DFT (PBE) gives La<sub>3</sub>YAl<sub>4</sub>O<sub>12</sub> [Im-3m, cubic] (remark: doubtful: the cell and its end members may not have kept one structure) an energy of mixing from LaAlO3 and YAlO3 in the Pm-3m structure of 3.341 meV/atom.

DFT (PBEsol) predicts that the (11-20) surface of In<sub>2</sub>AlPSb<sub>2</sub> [P3m1, trigonal] (8.7 Å thin film) has an ionization energy of 4.9 eV.

LDA+U gives InAlZnO<sub>4</sub> [R3m, rhombohedral] a volume of 11 Å³/atom.

DFT (PBE) predicts that the (11-20) surface of hexagonal vanadium diboride (4.5 Å thin film) has a surface energy of 3.3 J/m2.

DFT (PBE) gives the (111) surface of Mo [Im-3m] (3.6 Å film) a work function of 4.1 eV. In experiments on it, the work function is 4.3 eV (single crystal, (111) face, thermionic emission).

DFT (PBE) predicts that the (001) surface of rock-salt ZrN [Fm-3m] (9.1 Å film) has a work function of 2.2 eV. In the lab, ZrN (Fm-3m) shows a work function of 3.9 eV.

DFT-LDA predicts that a phosphorus substitutional on tellurium (P<sub>Te</sub>) (site 3 of 3) in ordered MoSe<sub>0.5</sub>Te<sub>1.5</sub> [P3m1, trigonal] (site fraction 1/12) (remark: doubtful: it includes the strain energy of another functional's geometry) has a substitution energy of 0.3 eV.

DFT (PBE) gives In substituting for Ge in Ge3Si3N8 [P-6] (1 in 6) (remark: doubtful: the moment doesn't fit the electron count, so bands are partly filled on this k-mesh) a net spin moment of the cell of 0.726 μB and a largest spin moment on one atom of 0.315 μB.

DFT (PBEsol) gives Pb2HfNbO6 [P4/mmm] (remark: doubtful) a density of states within about 0.4 eV of the Fermi level of 0.297 states/eV per atom.

DFT-LDA gives the (11-20) surface of ordered Sn<sub>0.25</sub>Si<sub>0.75</sub>C [P3m1, trigonal] (6.4 Å thin film) an electron affinity of 4.7 eV.

DFT (PBEsol) gives the (010) surface of Al<sub>3</sub>PAsSb [Cm, monoclinic] (6.1 Å thin film) a mean distance to the nearest neighbour of 2.423 Å, a distance between the film's outermost nuclei of 4.815 Å and a shortest distance between two atoms of 2.326 Å.

DFT (PBE) gives Zn substituting for In in InGaO3 [R32] (1 in 8) a substitution energy of 2.0 eV.

PBEsol0 gives the (11-20) surface of ordered Cd<sub>0.5</sub>Zn<sub>0.5</sub>O [P3m1, trigonal] (16.8 Å thin film) a calculated band gap of 2.5 eV.

MACE-MPA-0+D3(BJ) (machine-learned potential) gives Y2BiSb3O8Br2 [I4mm] a formation energy of -2.3 eV/atom.

WC predicts that a nanosheet of CdI2-type platinum dioxide (4 ML) has a hole mass (harmonic mean over directions) of 1.864 m_e.

DFT (PBEsol) gives In<sub>3</sub>GaN<sub>3</sub>As [P3m1, trigonal] a formation energy of 0.1 eV/atom.

r2SCAN meta-GGA predicts that Cu2CeSiGe [I4mm, no. 107] (remark: doubtful) has a volume of 17 Å³/atom.

PW91 predicts that the (001) surface of Ni3Sn4 [C2/m] (15.3 Å film) has a work function of 4.1 eV.

DFT (PBEsol) gives the (001) surface of ordered TiGe<sub>0.5</sub>Si<sub>1.5</sub> [P2/c, monoclinic] (4.3 Å thin film) a mean distance to the nearest neighbour of 2.493 Å, a distance between the film's outermost nuclei of 2.424 Å and a shortest distance between two atoms of 2.429 Å.

r2SCAN meta-GGA predicts that β-Zr<sub>2</sub>N<sub>2</sub>S has a calculated band gap of 0.9 eV. Experimentally, Zr2N2S (P63/mmc) has an optical gap of 2.9 eV (film, nanostructure, 99 nm, ellipsometry).

rev-vdW-DF2 gives NaLiY2S4 [C2/m] (remark: doubtful: it includes the strain energy of another functional's geometry) a formation energy of -2.0 eV/atom.

DFT (PBEsol) gives Zr<sub>3</sub>Cu<sub>2</sub>Au<sub>2</sub>Pb<sub>2</sub> [Amm2, orthorhombic] a mean distance from Au to its 6 nearest neighbours of 2.742 Å.

PET-OMAD-S (machine-learned potential) predicts that PtPd2Bi3 [R-3c] (remark: without LO-TO splitting) has a highest zone-center phonon frequency of 179 cm-1.

DFT (PBEsol) gives the (001) surface of C54 titanium disilicide [Fddd, orthorhombic] (10.6 Å thin film) a mean distance to the nearest neighbour of 2.508 Å, a distance between the film's outermost nuclei of 8.513 Å and a shortest distance between two atoms of 2.484 Å.